Calculated properties

compound	space group	system	theory	remark	result	observed
Ca$_4$Bi$_6$O$_{13}$	Pm, monoclinic	Na dopant on a Ca site, substituted fraction x = 1/8	HSE06 hybrid DFT	-	lattice parameter a 7.223 Å; b lattice parameter 17.56 Å; cell parameter along the c axis 5.931 Å; avg. dopant–NN distance (7 neighbors) 2.567 Å; change in cell volume per atom -0.142 %	-
FrRuF$_6$	R$\bar{3}$m, rhombohedral	-	r2SCAN+SOC	-	computed band-gap energy 2.09 eV	-
V6TeSe3	Amm2	-	vdW-DF3-opt2	doubtful: it includes the strain energy of another functional's geometry	formation energy -0.46 eV/atom	-
Cu$_3$GaAl$_2$Se$_6$	C2, monoclinic	As dopant on a Se site (site 4 of 6), substituted fraction x = 1/12	HSE06 hybrid DFT	doubtful: it includes the strain energy of another functional's geometry	substitutional energy 1.85 eV	-
La2Ni3Si2	C2/m	(001) surface, 11.9 Å film	WC	doubtful: it includes the strain energy of another functional's geometry	surface energy per unit area 1.78 J/m2	-
Hf$_2$Zr$_2$CN	Cmmm, orthorhombic	O dopant on a N site, substituted fraction x = 1/4	r2SCAN meta-GGA	-	substitutional energy -1.75 eV	-
Ba$_2$WO$_5$	Pnma, orthorhombic	Rb dopant on a Ba site (site 1 of 2), substituted fraction x = 1/8	DD-r2SCANH	-	computed largest energy gap near the Fermi level 3.539 eV; computed highest occupied to lowest unoccupied eigenvalue gap 0.895 eV; total magnetic moment per cell 1 Bohr magnetons; largest atomic spin magnetic moment 0.345 Bohr magnetons	undoped Ba2WO5 (Pnma): band gap 3.9 eV (powder, UV-vis diffuse reflectance)
Na2AgAuTe2	P-6m2	(11-20) surface, 9.3 Å film	rMGGAC	-	CBM depth below vacuum 3.07 eV	-
orthorhombic antiperovskite Ba$_3$GeO	-	(100)-oriented surface, 15.1 Å slab	r2SCAN+rVV10	-	CBM depth below vacuum 1.67 eV	-
ordered Hf$_{0.5}$Zr$_{0.5}$SnS$_4$	C2/m, monoclinic	Cl dopant on a S site (next to 1 Hf, 1 Sn and 1 Zr), substituted fraction x = 1/32	GGA-PBEsol	-	substitutional energy -1.27 eV	-
Sr2Rh4BiSb3	C222	Sn substituting for Sb (5-fold site), 1 in 9	optB86b-vdW	-	density of states within about 0.4 eV of the Fermi energy 0.655 states/eV per atom	-
Ta$_3$Mo$_5$	I4mm, tetragonal	(100)-oriented surface, 11.2 Å slab	HSE06 hybrid DFT	doubtful: it includes the strain energy of another functional's geometry	surface energy per unit area 3.14 J/m2	-